First-principles data

DFT-PBEsol gives Sc3SbAs (P4/nmm, #129) a volume of 21.3 Å³/atom.
DFT-r2SCAN predicts that HfLi8O6 (P63cm, #185) has a volume of 9.9 Å³/atom.
r2SCAN+U+rVV10 gives MoFeO4 (P-1, #2) a volume of 13.5 Å³/atom.
DFT-r2SCAN predicts that La2GaAl3 (P-6m2) has a volume of 25.3 Å³/atom.
r2SCAN+rVV10 gives ordered Sc0.5Al0.5N (Pna21, #33) a volume of 12.1 Å³/atom.
DFT-r2SCAN predicts that W2As3 (C2/m, #12) has a volume of 17.8 Å³/atom.
DFT-r2SCAN gives Ba3Sr3In2Ir2O12 (R32) a volume of 15.0 Å³/atom.
DFT-r2SCAN gives Zr3O4 (I-4m2, #119) a volume of 12.2 Å³/atom.
HSEsol predicts that GaScSr2O5 (Ima2, #46) has a volume of 13.8 Å³/atom.
DFT-r2SCAN gives NbYBa2O6 (Fm-3m, #225) a volume of 15.1 Å³/atom. When it is measured, the volume is 14.99 Å³/atom (diffraction).
DFT-r2SCAN predicts that TiMoGe4 (P6222) has a volume of 15.3 Å³/atom.
DFT-HSE06 predicts that wurtzite-derived WZn3N4 has a volume of 12.3 Å³/atom.
DFT-r2SCAN gives GaHgO2 (P-1, #2) a volume of 13.3 Å³/atom.
r2SCAN+U predicts that Mn4O7 (R-3) has a volume of 10.8 Å³/atom.
r2SCAN+rVV10 predicts that MgCs2S3 (C2/m, #12) has a volume of 30.6 Å³/atom.
r2SCAN+rVV10 predicts that CsLa3SnTe3 (P21/m) has a volume of 38.9 Å³/atom.
DFT-r2SCAN predicts that Li2Zn5As4 (P-42m) has a volume of 18.4 Å³/atom.
DFT-r2SCAN gives Ga3Fe7 (C2/m, #12) a volume of 12.4 Å³/atom.
r2SCAN+rVV10 predicts that Nb19CsSb5Te4 (P4mm, #99) has a volume of 25.0 Å³/atom.
DFT-r2SCAN predicts that Sc4Ru2ZnGa (P4/mmm) has a volume of 17.3 Å³/atom.
r2SCAN+U gives Co2As2O5 (C2, #5) a volume of 18.2 Å³/atom.
DFT-r2SCAN predicts that ZnRh (Pm-3m, #221) has a volume of 13.3 Å³/atom.
DFT-PBEsol predicts that AuPd6Tc (C2/m, #12) has a volume of 14.7 Å³/atom.
r2SCAN+rVV10 predicts that Ti3Ta2WO14 (P21/m) has a volume of 12.3 Å³/atom.